Simulation summary

| Formula | Space group | Case | Method | Remark | Result | experiment |
|---|---|---|---|---|---|---|
| Nb2ZrBa3O9 | P4/mmm, no. 123 | - | DFT (PBE) | - | DOS near EF (about ±0.4 eV) 0.178 states/eV per atom | - |
| AlB2Sb3 | Cmcm, no. 63 | - | rev-vdW-DF2 | doubtful | DOS near EF (about ±0.4 eV) 0.288 states/eV per atom | - |
| Al6NiCoRu4 | Cmmm, no. 65 | +2% biaxial strain parallel to (001) | r2SCAN meta-GGA | doubtful | DOS near EF (about ±0.4 eV) 0.449 states/eV per atom; electron spin polarization in an energy window around EF -11.60 %; maximum local spin moment 0.824 μ_B | - |
| V2Ti3Ge3 | P63/mcm, no. 193 | +0.8% strain applied along the [0001] axis | DFT (PBE) | - | DOS near EF (about ±0.4 eV) 0.773 states/eV per atom; energy relative to the unstrained structure 0.875 meV/atom; tension-positive uniaxial stress 2.396 GPa | - |
| ordered Mo5Ge1.5Si1.5 | Fmm2, no. 42 | -0.8% strain applied along the [100] axis | DFT (PBE) | - | DOS near EF (about ±0.4 eV) 0.690 states/eV per atom; energy relative to the unstrained structure 0.954 meV/atom; tension-positive uniaxial stress -2.542 GPa | - |
| kagome Sn6Mn6Lu | P6/mmm, no. 191 | - | DFT-LDA | - | DOS near EF (about ±0.4 eV) 0.655 states/eV per atom; electron spin polarization in an energy window around EF 1.19 %; maximum local spin moment 2.030 μ_B | ordered moment 2.14 μB (for Mn, 2 K, neutron diffraction) |
| ordered PtNi3Ge0.5Si1.5 | Pm, no. 6 | - | vdW-DF-C09 | doubtful: the average over energy may be far from the value at the Fermi level itself, and can even change the other way | DOS near EF (about ±0.4 eV) 0.379 states/eV per atom | - |
| Hf2TaNi2Si3 | Cm | -2.4% biaxial strain in the (001) plane, other dimensions held | DFT (PBE) | - | DOS near EF (about ±0.4 eV) 0.418 states/eV per atom | - |
| PtTiSe2Te2 | P3m1, no. 156 | - | PBE+D3(BJ) | doubtful: the average over energy may be far from the value at the Fermi level itself, and can even change the other way | DOS near EF (about ±0.4 eV) 0.411 states/eV per atom | - |
| InAuTe2 | P-6m2, no. 187 | P = 0.5 GPa | DFT-LDA | - | DOS near EF (about ±0.4 eV) 0.482 states/eV per atom | - |
| WTi3Ge8 | Amm2, no. 38 | - | DFT (PBEsol) | - | DOS near EF (about ±0.4 eV) 0.559 states/eV per atom | - |
| Cu9NiPt2 | P4/mmm, no. 123 | - | DFT (PBEsol) | doubtful | DOS near EF (about ±0.4 eV) 0.486 states/eV per atom | - |
| Ta2HfC3 | C2/m, no. 12 | +1.5% strain applied along the [010] axis | DFT (PBEsol) | - | DOS near EF (about ±0.4 eV) 0.282 states/eV per atom | - |
| PdPtSi2 | Cc, no. 9 | - | r2SCAN meta-GGA | - | DOS near EF (about ±0.4 eV) 0.235 states/eV per atom | - |
| ordered PtS0.75SeTe0.25 | Cm, no. 8 | - | PBE+D3(BJ) | - | DOS near EF (about ±0.4 eV) 0.322 states/eV per atom | - |
| LiAlTaP3 | Ama2 | +4.5% shear strain between [001] and [010] | DFT (PBEsol) | - | DOS near EF (about ±0.4 eV) 0.296 states/eV per atom; energy relative to the unstrained structure 1.397 meV/atom; shear stress component 0.496 GPa | - |